Crystal & Symmetry & Case & Theory & Remark & Result & observed \\
\hline
CsErCdTe3 & Cmcm & - & DFT-HSE06 & 4f levels left out & computed direct band gap 2.27 eV & - \\
Sm$_{2}$TcAl$_{3}$ & P6$_{3}$/mmc, hexagonal & - & linear response in r2SCAN & - & λ$_{e}$-ph 0.33 & - \\
CdTeO$_{4}$ & Pbcn, orthorhombic & (110) facet & DFT-r2SCAN & - & surface energy σ 0.59 J/m^2 & - \\
Bi$_{2}$(SeO$_{3}$)$_{2}$(SeO$_{4}$) & C2/c, monoclinic & - & r2SCANh & - & average volume per atom 15.0 A^3/atom & volume 14.59 Å³/atom (173 K, diffraction) \\
AgInSnSe$_{4}$ & I-4, tetragonal & - & r2SCAN+rVV10 & - & E$_{f}$ -0.47 eV atom⁻¹ & - \\
Ti$_{2}$PbSi$_{3}$ & Pmmn, orthorhombic & - & DFT-r2SCAN & - & average volume per atom 16.9 A^3/atom & - \\
Ge$_{2}$SiS$_{6}$ & C2/c, monoclinic & - & phonons at Γ and the response to a field (r2SCAN+rVV10) & - & ε$_{s}$ (AMSET input) 8.2; effective polar optical phonon energy ħω_po 36 meV & - \\
Pd$_{14}$GaSi & P4/mmm, tetragonal & - & DFT-r2SCAN & - & E$_{f}$ -0.23 eV atom⁻¹ & - \\
spinel CuIr$_{2}$S$_{4}$ & - & wavelength: 633, thickness: 10 & r2SCAN+rVV10 & - & CIELAB red–green component -1; b* color value (+ yellow, − blue) -2; chroma in the L*a*b* color space 3; planar-surface α$_{s}$ 64 %; visible light transmission (VLT) at 10 nm film thickness 43 %; photon-energy span of the hyperbolic band 0.00 eV & - \\
CaTi(BO$_{3}$)$_{2}$ & R-3, rhombohedral & (01-12) facet & DFT-r2SCAN & - & surface energy σ 0.77 J/m^2 & - \\
AgZnInSe$_{3}$ & Cm, monoclinic & - & r2SCAN+rVV10 & - & bulk modulus B 58 GPa & - \\
Ba$_{2}$Au$_{3}$Si & Imm2, orthorhombic & - & r2SCAN+rVV10 & - & average volume per atom 27.4 A^3/atom & - \\
LaMg$_{3}$Ga$_{2}$ & P6/mmm, hexagonal & - & DFT-r2SCAN & - & average volume per atom 23.1 A^3/atom & - \\
Gd$_{3}$InO$_{6}$ & R-3, rhombohedral & (21-34) facet & DFT-r2SCAN & - & VBM depth below vacuum 4.67 eV & - \\
PrSn$_{2}$ & Cmmm, orthorhombic & (151) facet & DFT-r2SCAN & - & surface energy σ 0.62 J/m^2 & - \\
LaAsTe & Pnma, orthorhombic & - & DFT-HSE06 & - & computed VBM–CBM gap 0.43 eV & - \\
LiI & P63mc & - & Boltzmann equation in r2SCAN+rVV10 & - & r2SCAN BTE mode-averaged phonon linewidth normalized by frequency at 300 K 4.61 % & - \\
Cu$_{6}$TiO$_{8}$ & I422, tetragonal & - & r2SCAN+U & - & total magnetic moment per atom 0.00 μB per atom & - \\
Zr$_{6}$N & P-31m, trigonal & - & DFT-r2SCAN & - & phonon-limited resistivity at 300 K along the most conductive direction (r2SCAN, with any spin-orbit correction) 78.29 μΩ cm & - \\
Ba$_{3}$(BO$_{3}$)As & P6$_{3}$/mmc, hexagonal & - & r2SCAN+rVV10 & - & bulk modulus B 51 GPa & - \\
chalcopyrite CdSnP$_{2}$ & - & - & DFT-HSE06 & - & computed direct band gap 1.15 eV; computed electronic band gap E$_{g}$ with SOC included 1.14 eV & band gap 1.16 eV (chalcopyrite), band gap 1.17 eV (chalcopyrite) \\
MoRh$_{2}$ & Pnma, orthorhombic & (103) facet & DFT-r2SCAN & - & electron work function 4.71 eV & - \\
Bi$_{6}$IrO$_{12}$ & R-3, rhombohedral & - & DFT-HSE06 & - & computed VBM–CBM gap 1.48 eV & - \\
Ta$_{4}$AlC$_{2}$ & Cmcm, orthorhombic & - & DFT-r2SCAN & - & average volume per atom 13.8 A^3/atom & - \\